Simulation summary

compound	space group	case	experiment	theory	remark	calculated band gap [eV]
Zn3SeTe2	#156	-	-	AM05	-	0.64
GaAlN2	P3m1	P3m1 order with 50% unlike pairs	-	GLLB-SC	-	4.58
Hf2Zr3S7Se3	#156	+3% (0001) biaxial strain	-	LAK	-	1.13
RuSe2	#58	uniaxial strain ∥ [010]: -0.8%	unstrained RuSe2 (Pa-3): band gap 0.9 eV	GW (G0W0 from PBE)	-	0.70
MgCdZn2S4	#156	-0.75% (0001) biaxial strain	-	HSE06+D3(BJ)	-	2.79
AlScO3	#62	-	-	HSE03	-	4.63
Al3P2As	P3m1	-	-	HSE06	-	2.07
BiSbSeTe2	#8	+3% (001) biaxial strain	-	HSE06@PBE	-	0.63
zinc-blende AlN	-	-	band gap 5.4 eV (zincblende, 0 K)	HSE06	-	4.62
MoSeTe	#156	-	-	PBE+D3(BJ)	doubtful: the gap is so narrow that the bands may be crossed or inverted	0.08
Sb2OSe2	#129	-	-	PBE+D3(BJ)	-	0.00
Sn4S5Se3	#8	-	SnS1.25Se0.75 (alloy, P-3m1): optical gap 1.71 eV (300 K, piezoreflectance)	HSE06@PBE	-	1.18
Sn3S4Se2	-	sheet	-	r2SCAN+rVV10	-	1.36
VWCrN3	#156	constrained to the TaWCrN3 lattice	-	r2SCAN+rVV10	-	0.00
InAlO3	I4/mcm	-	-	HSE06@PBE	-	1.95
Al5BN6	#156	P = 7.5 GPa	-	PBE0@PBE	-	6.57
Cu2CoSn	Fm-3m	at 2 GPa	-	r²SCAN	-	0.00
NaBaCeSbO6	#216	uniaxial strain ∥ [111]: -1.5%	-	r2SCANh	-	3.43
PtCu2NiSi4	Pm	on the lattice of PtPd2NiSi4	-	PBE	-	0.00
AuPdSn2	#162	P = 2 GPa	-	PBE	-	0.00
Ti2NbCN2	#38	+1% biaxial (100) strain at constant perpendicular cell length	-	PBE	-	0.00
Hf3SnO8	P-4m2	-	-	LDA	-	2.68
ZrGe2N4	#160	uniaxial strain ∥ [0001]: +3%	-	rSCAN	-	1.08
1T-TaSe2	#164	+1% (0001) biaxial strain	unstrained TaSe2 (P63/mmc): band gap 0 eV (a metal, no gap)	rev-vdW-DF2	-	0.00